DFT results

According to SCAN, W4Ti (space group R-3m) has a density of states within about 0.2 eV of the Fermi level of 0.397 states/eV per atom.

At the PET-MAD-S 1.6 (machine-learned potential) level, ScAs2S4I (space group P4/mmm) shows a volume of 27.5 Å³ per atom.

At the PBEsol0 level, a sheet of Ga4SeS5 (on the lattice of Sc4SeS5) (remark: doubtful) shows an ionization potential of 6.95 eV.

At the vdW-DF level, anatase HfO2 (+0.5% biaxial strain in the (001) plane) (remark: doubtful) shows a hole mass (harmonic mean over directions) of 1.868 m_e.

According to AM05, W2CoCu (space group P4/mmm) has a density of states within about 0.2 eV of the Fermi level of 0.948 states/eV per atom and a mean Fermi velocity of 3.839 10⁵ m/s.

At the PBE+U level, Ba2FeB2O6 (space group P21/c) shows a lattice constant a of 6.078 Å, a lattice constant b of 9.169 Å, a lattice constant c of 6.461 Å and a β of the conventional cell of 116.6 °.

According to PET-OMat-S (machine-learned potential), LaCdGe (space group P-6m2) has a shear modulus (Hill average) of 36.70 GPa, a Young's modulus (Hill average) of 90.53 GPa, an elastic constant C11 of 117.6 GPa, an elastic constant C12 of 48.96 GPa, an elastic constant C13 of 28.60 GPa and an elastic constant C33 of 78.50 GPa.

According to GGA-PBEsol, TiTaGeSi3 (space group C2) has a density of states within about 0.2 eV of the Fermi level of 0.259 states/eV per atom.

At the PET-OMat-S (machine-learned potential) level, TiTa3Ru4 (space group Cmmm) shows a lowest optical phonon at the zone centre (negative if imaginary) of 78.88 cm⁻¹.

According to r²SCAN, cubic double perovskite Sr2CrReO6 (remark: doubtful) has a computed band gap of 0.00 eV. Measurements on Sr2CrReO6 (Fm-3m) find a band gap of 0.21 eV (film, optical absorption and electrical transport).

According to MACE-MPA-0 (machine-learned potential), HfZr2TiO8 (space group Amm2) has a volume of 11.3 Å³ per atom.

According to PET-OMat-S (machine-learned potential), Al5Co2MnPtCu (space group Pm) (remark: without LO-TO splitting) has a highest zone-center phonon frequency of 379 cm⁻¹.

According to DFT-LDA, Ga3PAs2 (space group P3m1) has a computed smallest direct gap of 0.593 eV.

According to PBEsol+SOC, a sheet of GeSb2Te4 (+2% uniaxial strain along a shortest lattice vector) has a computed smallest direct gap of 0.587 eV.

According to SevenNet-l3i5 (machine-learned potential), Cr2MoO9 (space group Cmmm) has a lowest optical phonon at the zone centre (negative if imaginary) of -497.6 cm⁻¹.

At the SevenNet-0 (machine-learned potential) level, MgSn3 (space group Cmmm) (remark: without LO-TO splitting) shows a highest zone-center phonon frequency of 86 cm⁻¹.